DFT results

Task: estimate the PW91 result for the Si2CGe(11-20) surface (P3m1) (6.9 Å slab).
Answer: E_vac − E_VBM 4.45 eV

Task: estimate the LDA result for the zircon-type LaVO4(110) surface (10.5 Å slab).
Answer: E_vac − E_VBM 7.36 eV

Q: What does PBEsol give for Al3FeCo2Ni2 (I4mm)?
A: The density of states within about 0.4 eV of the Fermi energy is 0.625 states/eV per atom, the spin polarisation near the Fermi level is -25.11 %, the largest on-site spin moment is 2.762 μB and the alloy formation enthalpy from the P4/mmm parent compounds Fe2CoNi and Al2CoNi is -6.928 meV per atom.

Q: What does r2SCAN give for the hexagonal FeGe(10-10) surface (P6/mmm) (15.6 Å slab) (remark: doubtful)?
A: The electron work function is 4.45 eV.

Q: What does PET-MAD-S 1.6 (machine-learned potential) give for YSc2InN4 (I4/mmm)?
A: The elastic stiffness c44 is 127.2 GPa, the VRH Poisson's ratio is 0.225, the polycrystalline longitudinal sound velocity is 7.731 km/s, the aggregate shear-wave velocity VS is 4.607 km/s and the θD from elastic constants is 652.8 K.

Task: estimate the PBEsol result for a neutral Zr-on-P antisite (6-fold site) in ZrP2 (Pnma) (24-atom cell, P-rich).
Answer: defect formation energy 5.60 eV

Task: estimate the PBEsol result for a neutral Vac_Sr center in BaSr2Ti3O9 (P4/mmm) (relative to the pure elements, supercell of 30 atoms) (remark: doubtful: the cell's symmetry or starting geometry may have kept it from a lower structure).
Answer: defect formation energy 9.00 eV

Q: What does MACE-MPA-0 (machine-learned potential) give for the PrSbTe(100) surface (P4/nmm) (4.3 Å slab)?
A: The E_surf is 0.44 J/m2.

Q: What does HSE06@PBE give for β-AlGaO3?
A: The theoretical band gap Eg is 4.85 eV.
In experiments on AlGaO3 (alloy, R-3c), the band gap is 6.45 eV (film, XPS energy-loss onset).

Q: What does PBE give for Ga4Se3S3 (P1)?
A: The mass density is 4.180 g cm⁻³, the mean nearest-neighbour distance is 2.379 Å, the cell length a is 6.565 Å, the lattice parameter b is 6.654 Å, the c-axis lattice parameter is 6.752 Å and the Se–neighbour distance averaged over the 2 closest atoms is 2.406 Å.

Task: estimate the PBE+D3(BJ) result for the (11-20) surface of Li3As (P6/mmm) (6.8 Å film).
Answer: EA 3.20 eV

Task: estimate the PBE result for the (0001) surface of Li2MnO2 (P-3m1) (15.7 Å film).
Answer: theoretical band gap Eg 0.22 eV